We ran MACE-MPA-0 (machine-learned potential) on Ti$_5$MoCu$_2$ (space group I4/mmm) and found that its lowest optical phonon frequency at Γ (imaginary shown as negative) is 48.42 cm^-1. In experiments on CuFeS2 (chalcopyrite, I-42d), the band gap is 0.53 eV. When CuFeS$_2$ (space group I$\bar{4}$) is calculated with optB88-vdW, the theoretical electronic band gap is 0.00 eV. We ran rVV10 on WPt$_7$ (space group Fm$\bar{3}$m) and found that its formation energy is -0.06 eV per atom. We ran SCAN+rVV10 on C22H32S4 (space group P-1) (remark: doubtful: it includes the strain energy of another functional's geometry) and found that its formation energy is -0.11 eV per atom. When CuSbAs (space group P213) (at 1 GPa) is calculated with HSE12s, the DOS near E$_F$ (about ±0.4 eV) is 0.371 states/eV per atom. When NaH$_2$PO$_4$ (space group Fdd2) is calculated with HSE06, the theoretical electronic band gap is 7.49 eV. We ran PBEsol on YAl$_3$O$_6$ (space group R$\bar{3}$) and found that its lowest optical phonon frequency at Γ (imaginary shown as negative) is 94.58 cm^-1, its average high-frequency dielectric constant is 3.473, its static refractive index n(0) averaged over directions is 1.864 and its birefringence (n$_e$ − n$_o$) is -0.114. When Mg$_3$SnPb$_2$As$_3$Sb$_3$ (space group Cm) is calculated with r2SCAN, the Voigt–Reuss–Hill shear modulus is 16.68 GPa, the VRH Young's modulus is 43.81 GPa, the Voigt-Reuss-Hill Poisson ratio ν$_{VRH}$ is 0.313, the aggregate compressional wave velocity V$_P$ is 3.433 km/s, the shear sound speed (polycrystalline) is 1.791 km/s and the Θ$_D$ (elastic) is 188.3 K. When WSe2 (P63/mmc) at ambient pressure is measured, the volume is 20.15 Å³/atom (diffraction). When WSe$_2$ (space group P$\bar{6}$m2) (4 GPa) is calculated with LDA, the average volume per atom is 20.0 A^3/atom. When CrPd$_3$ (space group I4/mmm) (7.5 GPa) is calculated with LAK, the theoretical electronic band gap is 0.00 eV. We ran MACE-MPA-0+D3(BJ) (machine-learned potential) on C$_4$H$_{10}$N$_2$O$_4$ (space group P2$_1$2$_1$2$_1$) ((001) in-plane biaxial strain of -1.5%, no out-of-plane cell relaxation) and found that its energy relative to the unstrained structure is 0.894 meV atom⁻¹ and its avg. in-plane stress (+ = tension) is -1.218 GPa. We ran LDA on Cs$_3$TaSe$_3$Te (space group Cmc2$_1$) (remark: doubtful: it includes the strain energy of another functional's geometry) and found that its formation energy is -1.14 eV per atom.